Formula, Symmetry, System, lab value, Method, Remark, Result
cubic TiPtCuAl, F-43m, lattice parameters set to TiNiCuAl values, -, DFT (r2SCAN), doubtful, resistivity at 300 K 121.4 μΩ cm
tetragonal BaNiSn2Ge, I4mm, lattice parameters set to SrNiSn2Ge values, -, DFT (PBEsol), -, "density of states within about 0.2 eV of the Fermi level 0.328 states/eV per atom; Drude plasma energy (mean over directions) 4.089 eV; Drude plasma energy (in the basal plane) 4.301 eV; Drude plasma energy (along c) 3.627 eV; resistivity times mean free path, ρλ (mean over directions) 19.36 10⁻¹⁶ Ω m²; resistivity times mean free path, ρλ (in the basal plane) 17.88 10⁻¹⁶ Ω m²"
L12 Pt3In, Pm-3m, +2.25% uniaxial strain along [111], -, hybrid DFT (HSE06), -, "density of states within about 0.2 eV of the Fermi level 0.589 states/eV per atom; mean Fermi velocity 4.967 10⁵ m/s; energy relative to the unstrained cell 5.346 meV/atom; uniaxial stress, positive in tension 4.962 GPa"
monoclinic In2AlGaN3As, Cm, -, -, DFT (PBEsol), doubtful: the cell and its end members may not have kept one structure, energy of mixing from In2Ga2N3As and In2Al2N3As in the Cm structure 1.263 meV/atom
cubic Nb3In, Pm-3n, at 12 GPa, Nb3In (Pm-3n) at ambient pressure: volume 18.64 Å³/atom (diffraction), MS0, -, volume 17.3 Å³ per atom
CsCl-type CsAu, Pm-3m, -, -, DFT (PBEsol), without LO-TO splitting, top optical phonon 60 cm⁻¹
tetragonal Fr2NbSeCl5, I4mm, uniaxial strain ε = +1.5% along [001], -, r2SCAN+SOC, -, volume 33.7 Å³ per atom
monoclinic Cd3InGa2Sb3S3, Cm, -, -, DFT (r2SCAN), -, hole mass (harmonic mean over directions) 0.113 m_e; highest zone-centre vibration of the computed cell 299.5 cm⁻¹; energy of mixing from CdGaSbS and CdInSbS in the R3m structure -0.785 meV/atom
orthorhombic ordered In0.4Ga0.6N, Imm2, -, -, GFN1-xTB (tight binding), -, elastic Debye temperature 369.2 K
cubic Co4Al5Si3, P-43m, -, -, GAM, -, bulk modulus 153 GPa
rhombohedral Sc4Al3N7, R3m, -, -, DFT (LDA), -, calculated band gap 0.20 eV
trigonal In2Al4P3As3, P3m1, -, -, r2SCAN+D4, -, mean electron mass 0.33 electron masses
sphalerite-type CdTe, -, -, band gap 1.47 eV (300 K), hybrid DFT (HSE06), -, calculated band gap 1.52 eV
trigonal HfZrTiMnAl3, P3m1, -, -, SevenNet-l3i5 (machine-learned potential), -, elastic Debye temperature 352.1 K
rhombohedral SrCu2Al, R-3m, -, -, DFT (r2SCAN), -, energy of formation -0.26 eV per atom
Be5Pd, F-43m, -, -, DFT (r2SCAN), -, electron-phonon coupling constant λ 0.265; electrons' mean free path at 300 K 12.57 nm
Ba2Sr3CaO6, C2/m, -, -, DFT (PBEsol), -, volume 17.5 Å³ per atom
hexagonal Zr6BSi2, P-62m, -, -, DFT (LDA), -, density of states within about 0.2 eV of the Fermi level 0.853 states/eV per atom
rhombohedral ordered Na0.5Rb0.5SrCl3, R3, -, -, vdW-DF2, doubtful, hole mass (harmonic mean over directions) 4.183 m_e
BaHOCl, P63mc, -, -, DFT (PBEsol), -, lowest optical phonon at the zone centre (negative if imaginary) 25.58 cm⁻¹; mean electronic relative permittivity 2.880; long-wavelength refractive index (mean over directions) 1.697; birefringence (extraordinary less ordinary index) -0.025
Sn3S2I2, C2/m, -, -, DFT (PBEsol), -, hole mass (harmonic mean over directions) 0.224 m_e; highest zone-centre vibration of the computed cell 229.9 cm⁻¹
Li2MgZnAs2, P-4m2, -, -, BEEF-vdW, -, mean electron mass 0.09 electron masses
Pd4CuIn, P3m1, on the lattice of Ag4CuIn, -, DFT (PBEsol), -, "density of states within about 0.2 eV of the Fermi level 1.400 states/eV per atom; spin polarisation near the Fermi level -19.70 %; Drude plasma energy (mean over directions) 4.232 eV; Drude plasma energy (in the basal plane) 4.601 eV; Drude plasma energy (along c) 3.374 eV; resistivity times mean free path, ρλ (mean over directions) 10.25 10⁻¹⁶ Ω m²"
hexagonal LaAg2Al3, P6/mmm, -, -, rMS-RPBEl, -, density of states within about 0.2 eV of the Fermi level 0.288 states/eV per atom
tetragonal ordered Hf0.5Ti0.5Zn, P4mm, -, -, DFT (PBEsol), -, lowest optical phonon at the zone centre (negative if imaginary) 103.3 cm⁻¹
tetragonal HfPd6Zn, P4/mmm, +0.75% (001) biaxial strain, -, SevenNet-0 (machine-learned potential), -, "energy relative to the unstrained cell 0.739 meV/atom; mean in-plane stress, positive in tension 0.985 GPa"
orthorhombic Ti3TaO7, C222_1, -, -, TASK, -, density of states within about 0.4 eV of the Fermi level 0.405 states/eV per atom; spin polarisation near the Fermi level 81.63 %; largest spin moment on one atom 0.619 μB
monoclinic Cu2CdSnSSe3, Cm, -, -, DFT (PBEsol), -, energy of formation -0.36 eV per atom
cubic IrPtGe, F-43m, -, -, MS1, -, density of states within about 0.2 eV of the Fermi level 0.290 states/eV per atom; mean Fermi velocity 10.65 10⁵ m/s
CuAu-ordered CuInS2, -, -1% (001) biaxial strain, "unstrained CuInS2 (chalcopyrite): band gap 1.5 eV (direct, rounded value)", BEEF-vdW, doubtful: the gap is so narrow that the bands may be crossed or inverted, calculated band gap 0.02 eV
rhombohedral Be2CdZn2S5, R3m, -, -, MACE-MPA-0 (machine-learned potential), without LO-TO splitting, top optical phonon 578 cm⁻¹
hexagonal TiZnAl, P-6m2, -, -, hybrid DFT (HSE06), -, density of states within about 0.2 eV of the Fermi level 0.309 states/eV per atom; mean Fermi velocity 4.917 10⁵ m/s; shear modulus (Hill average) 89.12 GPa; Young's modulus (Hill average) 213.4 GPa; elastic constant C11 234.0 GPa; elastic constant C12 71.69 GPa